HSE12s predicts that Ti3MoCuNi (space group I4/mmm) has a V/N of 14.5 Å^3/atom. vdW-DF-cx predicts that InGa3AlSb5 (space group R3m, No. 160) (+2% biaxial strain in the (0001) plane) has a V/N of 31.0 Å^3/atom. Stillinger-Weber (force field) predicts that Cd4SSe2Te (space group R3m) (+1% biaxial strain in the (10-10) plane) has a V/N of 28.7 Å^3/atom. PBEsol predicts that LiMnO2 (space group P2/c) has a V/N of 9.0 Å^3/atom. Measurements on LiMnO2 (Pmmn) find a volume of 9.23 Å³/atom (diffraction). PET-OMat-S (machine-learned potential) gives TiAl2 (space group P6_3/mmc, No. 194) a V/N of 16.1 Å^3/atom. In experiments on TiAl2 (Cmmm), the volume is 16.09 Å³/atom (diffraction). SevenNet-l3i5 (machine-learned potential) predicts that IrO2 (space group P4_2/mnm, No. 136) has a V/N of 11.0 Å^3/atom. In the lab, IrO2 (P42/mnm) shows a volume of 10.68 Å³/atom (diffraction). rVV10 predicts that Sn2ZrSe5Te (space group Cm, No. 8) has a V/N of 27.9 Å^3/atom. HSE06 gives Na3Ir3SeS5 (space group Cm, No. 8) a V/N of 18.2 Å^3/atom. LAK gives TiMnRhGe (space group F-43m) (+1.6% biaxial strain in the (001) plane) a V/N of 13.9 Å^3/atom. GFN1-xTB (tight binding) predicts that Ga4AsN3 (space group P-43m, No. 215) has a V/N of 15.2 Å^3/atom. r²SCAN+rVV10 gives Ba2TiMnO6 (space group Fm-3m, No. 225) (remark: not the ground state) a V/N of 12.2 Å^3/atom. LDA gives CsNaSeF6 (space group P312, No. 149) (-1% biaxial strain in the (0001) plane) a V/N of 18.7 Å^3/atom.